Calculated properties

## SbAs [#198]
DFT-HSE06 results
computed band-gap energy: 0.84 eV
observed: SbAs (R3m): band gap 0 eV (metallic, no gap)

## NdAlO₃ [#74]
DFT-HSE06 results
remark: 4f levels left out
computed band-gap energy: 5.21 eV

## RbInO₂ [#166]
r2SCAN+rVV10 results
volumetric mass density: 6.30 g/cm³
cohesion energy: 4.11 eV atom⁻¹

## type-I clathrate Ge [Pm-3n], (310) surface
DFT-r2SCAN results
remark: perhaps lowered by a distortion
surface energy σ: 1.01 J/m²
observed: Ge (Fd-3m): surface energy 1.06 J/m² ({111} implied)